Simulation summary

When substitutional palladium on the copper site in CuKS4Y2 (#63) (1 in every 4 substituted) is calculated with DFT-PBEsol, the unit-cell parameter a is 3.891 angstrom, the lattice parameter b is 13.36 angstrom, the lattice parameter c is 13.57 angstrom, the avg. dopant–NN distance (4 neighbors) is 2.408 angstrom and the atomic volume change ΔΩ/Ω0 is 0.447 %. We ran DFT-PBE on W substituting for Ta in Ta2O5 (Cmmm) (12.5% W) (remark: doubtful) and found that its total magnetization of the cell is 0.376 μB and its maximum spin magnetic moment on a single atom is 0.220 μB. We ran DFT-r2SCAN on S substituting for N in HfWCN (P3m1) (25% S) and found that its DOS within ~0.4 eV of EF is 0.339 states/eV per atom. When trigonal Bi2Mg3(11-20) surface (7.0-Å-thick slab) is calculated with MACE-MPA-0+D3(BJ) (machine-learned potential), the γ_surf is 0.65 J/m^2. When the (11-20) surface of CuPt-ordered InGaSb2 (R3m) (6.7 Å film) is calculated with DFT-PBEsol, the EA is 4.60 eV. We ran revPBE on LiNaNbO6Ta (#146) (remark: doubtful: it includes the strain energy of another functional's geometry) and found that its enthalpy of mixing ΔH_mix from the R3 end members NaLiNb2O6 and NaLiTa2O6 is 2.417 meV/atom. When AlGaSb2(11-20) surface (#160) (4.3-Å-thick slab) is calculated with DFT-PBEsol, the EA is 3.83 eV. When AlInN2 (#8) is calculated with DFT-PBE, the average distance from Al to its 4 nearest neighbors is 1.947 angstrom. We ran LDA (VWN) on VAsBr (P3m1) and found that its magnetic moment is 0.00 μ_B/atom. When cochromite (CoCr2O4) is calculated with SevenNet-0 (machine-learned potential) (remark: not the ground state), the V/N is 10.9 Å3/atom. In the lab, it shows a volume of 10.34 Å³/atom (diffraction). We ran DFT (LDA) on AlCuNi(110) surface (#107) (10.3-Å-thick slab) and found that its electron work function is 4.91 eV. When a two-dimensional crystal of tetragonal OPb (3L) is calculated with HSE06@PBE, the ionization potential (IP) is 4.88 eV.